First-principles data

AlInZnO4 in #63, substitutional scandium impurity at the zinc site (ScZn) | HSE06 hybrid DFT | transition level above valence band (+1/0) 3.30 eV | transition level below conduction band (+1/0) 0.03 eV
Zn3SeS2 in #9, substitutional nitrogen impurity at the sulfur site (NS), lattice site 4a (0.39 0.25 0.63), growth environment most favourable for its incorporation | r²SCAN with HSE06 band edges | formation energy with Fermi level at valence band top (charge +1) 3.31 eV | formation energy with Fermi level at valence band top (charge 0) 2.88 eV | formation energy with Fermi level at valence band top (charge -1) 2.98 eV
SnGa2O4 in #40, (1 2 0) facet, terminated by half a layer of O, with O and Ga beneath, from the bulk band edges | r2SCAN meta-GGA | electron affinity 3.32 eV
Sr7ZrB6O18 in #148, boron vacancy (VB), in the growth regime where the defect forms most readily | r²SCAN with HSE06 band edges | formation energy with Fermi level at valence band top (charge +2) 1.16 eV | formation energy with Fermi level at valence band top (charge +1) 1.82 eV | formation energy with Fermi level at valence band top (charge 0) 3.22 eV | formation energy with Fermi level at valence band top (charge -1) 5.59 eV | formation energy with Fermi level at valence band top (charge -2) 8.93 eV | formation energy with Fermi level at valence band top (charge -3) 11.97 eV
Ba3Sb2S7 in C2/c, Ba vacancy, site 8f at 0.13 0.26 0.44 | HSE06 hybrid DFT (remark: further charges may be stable) | transition level above valence band (+4/+2) 0.06 eV | transition level below conduction band (+4/+2) 2.73 eV | transition level above valence band (+2/0) 0.70 eV | transition level below conduction band (+2/0) 2.09 eV | transition level above valence band (0/-2) 1.27 eV | transition level below conduction band (0/-2) 1.51 eV
Mg3Sn in P63/mmc, (10-11) surface, ending in MgSn over 2 Mg | r2SCAN meta-GGA | outer atoms move out from slab middle (Sn) -0.18 Å | outer atoms move out from slab middle (Mg) -0.10 Å
orthorhombic Bi2S3 | r²SCAN+rVV10 | volume 25.1 Å³ per atom [expt.: volume = 25.11 Å³/atom (diffraction)]
Zr7Ba2O16 in #148, substitutional nitrogen impurity at the oxygen site (NO), crystallographic site 18f, atomic coordinates (0.01, 0.29, 0.14) | r²SCAN with HSE06 band edges (remark: further charges may be stable) | zero phonon line (electron capture at charge 0) 3.63 eV | relaxation energy (electron capture at charge 0) 1.27 eV | mean phonon energy (electron capture at charge 0) 55 meV | lower bound on the Huang Rhys factor (electron capture at charge 0) 22.8 | classical barrier to nonradiative capture (electron capture at charge 0) 1.11 eV | emission peak if radiative (electron capture at charge 0) 2.37 eV
ZnSrF4 in #88, substitutional yttrium impurity at the strontium site (YSr), in the growth regime where the defect forms most readily | r²SCAN with HSE06 band edges | formation energy with Fermi level in mid gap -1.13 eV
NaHf2(AsO4)3 in R-3c, self-trapped electron | r2SCAN meta-GGA | trapping energy 1.29 eV | level below conduction band 3.87 eV | distortion energy 2.58 eV
Cs3B12H12Br in #166, (01-12) facet, terminated by half a layer of Cs, with 2 H beneath | r2SCAN meta-GGA | tensile surface stress averaged over directions 0.0 N/m
Mg2GeO4 in #74, germanium self-interstitial (Ge_{i}) | r²SCAN with HSE06 band edges (remark: further charges may be stable) | transition level above valence band (+4/+2) 3.35 eV | transition level below conduction band (+4/+2) 1.57 eV | transition level above valence band (+2/0) 4.10 eV | transition level below conduction band (+2/0) 0.82 eV
Sn2Zn2As3P in #5, (1 0 0) facet, terminated by half a layer of As, with ZnSn beneath, from the bulk band edges | r²SCAN+rVV10 | ionization potential 5.10 eV
SrCI in C2/m | r²SCAN+rVV10 | layer electron affinity 3.92 eV | layer thickness between outermost nuclei 6.91 Å | layer spacing in the crystal 10.23 Å | shortest contact between layers 4.25 Å
celestine (SrSO4) in Pnma, interstitial H, in the growth that favours it most | r²SCAN with HSE06 band edges | formation energy with Fermi level in mid gap 2.25 eV
monoclinic As2Se3 in P21/c, P on Se's site, site 4e at 0.13 0.62 0.6, in the growth that favours it most | r²SCAN+rVV10 with HSE06 band edges (remark: further charges may be stable) | formation energy with Fermi level at valence band top (charge +1) 0.28 eV | formation energy with Fermi level at valence band top (charge 0) 1.17 eV | formation energy with Fermi level at valence band top (charge -1) 1.96 eV